[r²SCAN] IrMo (space group I41/amd), spin polarisation off: volume = 14.8 Å³/atom; vs experiment: IrMo (Pmma): volume = 14.64 Å³/atom (diffraction)